PET-OMAD-S (machine-learned potential) predicts that LaSi4Y3 (space group Cm, #8) (ordered, space group Cm, 44% unlike pairs) has a mean atomic volume of 22 Å^3/atom. r²SCAN gives GeSiTa (space group P3112, #151) (uniaxial [0001] strain of -2.4%) a mean atomic volume of 15 Å^3/atom. HSE03 predicts that Pd7Sn3 (space group C2/m, #12) (+3% isotropic strain within the (001) plane) has a mean atomic volume of 17 Å^3/atom. vdW-DF predicts that Au2Pb3 (space group P63/mmc) (+0.5% biaxial strain in the (0001) plane) has a mean atomic volume of 30 Å^3/atom. PET-OMAD-S (machine-learned potential) gives ordered In0.75Al0.25P0.5Sb0.5 (space group Amm2, #38) (uniaxial [100] strain of +2%) a mean atomic volume of 29 Å^3/atom. r²SCAN+D3(BJ) predicts that C16H10HgN4S4 (space group C2, #5) (-1.6% isotropic strain within the (001) plane) has a mean atomic volume of 12 Å^3/atom. Measurements on unstrained C16H10HgN4S4 (C2) find a volume of 12.51 Å³/atom (105 K, diffraction). r²SCAN predicts that Cl6KV (space group F-43m, #216) (uniaxial [111] strain of +2%) has a mean atomic volume of 29 Å^3/atom. HSE predicts that Mo5Ni2Ru3 (space group Cm, #8) (at 2.5 GPa) has a mean atomic volume of 14 Å^3/atom. MACE-MPA-0 (machine-learned potential) gives C6Cu3FeN6 (space group P-31m, #162) a mean atomic volume of 15 Å^3/atom. PET-OMat-S (machine-learned potential) predicts that BaRh3Zn2 (space group P6/mmm, #191) (-3.6% isotropic strain within the (0001) plane) has a mean atomic volume of 18 Å^3/atom. MACE-MPA-0 (machine-learned potential) gives MoNi4 (space group R-3m, #166) a mean atomic volume of 12 Å^3/atom. Experiment gives MoNi4 (I4/m) a volume of 11.66 Å³/atom (diffraction). PET-OMat-S (machine-learned potential) gives CoNi2Zn (space group P4/mmm, #123) a mean atomic volume of 11 Å^3/atom.